- CoZnOS (P3m1, trigonal): PBEsol lattice constant a 3.439 Å, length of lattice vector c 5.707 Å, density 4.898 g/cc, average nearest-neighbor distance ⟨dNN⟩ 2.041 Å
- Hf₃Ti₃N₄O₆ (Cm, monoclinic): r2SCAN lattice constant a 10.09 Å, lattice constant b 3.917 Å, length of lattice vector c 10.24 Å, density 6.820 g/cc, average nearest-neighbor distance ⟨dNN⟩ 1.977 Å, conventional unit-cell parameter β 90.39 degrees
- SrPbZr2O6 (Pmm2), -1.6% biaxial strain in the (010) plane: PBE lattice constant a 4.080 Å, lattice constant b 8.418 Å, length of lattice vector c 4.196 Å, density 6.605 g/cc, average nearest-neighbor distance ⟨dNN⟩ 2.153 Å, shortest O–neighbor distance in the first coordination shell 1.989 Å
- Zr₆FeTe₂ (P6̄2m, hexagonal): PBE lattice constant a 7.834 Å, length of lattice vector c 3.599 Å, density 7.451 g/cc, average nearest-neighbor distance ⟨dNN⟩ 2.816 Å, shortest Fe–neighbor distance in the first coordination shell 2.598 Å, maximum distance from Fe to its first-shell neighbors 2.598 Å [experiment: a = 7.757, c = 3.625 Å (powder XRD)]